* rock-salt hafnium carbide: PBE (remark: without LO-TO splitting) highest zone-center phonon frequency 426 cm⁻¹
* W$_{2}$MnB$_{2}$ (Pbam): PBE lattice constant a 5.783 Å, lattice constant b 5.806 Å, lattice constant c 3.182 Å
* Pb3SnTi2O9 (Cm), +0.5% uniaxial strain along [010]: BLYP (remark: doubtful: the cell may not be fully relaxed) mean electron effective mass 1.25 electron masses
* K$_{3}$NaFeCl$_{6}$ (R$\bar{3}$m): HSE06 theoretical band gap 3.75 eV
* NaLaHf$_{2}$Se$_{6}$ (Amm2): PBE hole mass (harmonic mean over directions) 0.619 m_e
* IrCu2Sn (R3m), at 2.5 GPa: LAK density of states within about 0.2 eV of the Fermi level 0.240 states/eV per atom
* ordered Zr$_{0.5}$Hf$_{0.5}$Si (Pmmm): PBE (remark: doubtful) mean Fermi velocity 3.671 10⁵ m/s
* MoCo$_{2}$ (Fd$\bar{3}$m): PET-OMat-S (machine-learned potential) volume 12.0 Å³ per atom
* Pt$_{2}$Pd$_{3}$Ge$_{2}$Si$_{3}$ (P3m1): r2SCAN volume 16.9 Å³ per atom
* FeNbS$_{2}$Se$_{2}$ (P$\bar{6}$m2): rVV10 volume 19.7 Å³ per atom
* CdHg$_{2}$Te$_{3}$ (C2), +1.5% uniaxial strain along [100]: HSE06@PBE theoretical smallest direct gap 0.966 eV
* ordered Mg$_{0.5}$Zn$_{0.5}$Se (P$\bar{4}$m2), +1% biaxial strain in the (100) plane, other dimensions held: PBE (remark: without LO-TO splitting) highest zone-center phonon frequency 287 cm⁻¹
* CuBiSCl$_{2}$ (Cmcm), +2% uniaxial strain along [100]: PBE+D3(BJ) volume 21.4 Å³ per atom [lab value: unstrained CuBiSCl2 (Cmcm): volume = 21.81 Å³/atom (diffraction)]
* hexagonal diamond silicon (P6$_{3}$/mmc), +4.5% biaxial strain in the (0001) plane: PBEsol (remark: without LO-TO splitting) highest zone-center phonon frequency 483 cm⁻¹ [lab value: unstrained Si (4-layer polytype, P63/mmc): highest zone-centre phonon = 516 cm⁻¹ (powder, Raman at room temperature)]
* SbVAs2Cl2 (P3m1), on the lattice of SbNbAs2Cl2: PBE+D3(BJ) net magnetic moment 0.12 μB per atom
* Ga$_{3}$P$_{2}$Sb (Imm2): MACE-MPA-0 (machine-learned potential) formation energy -0.32 eV per atom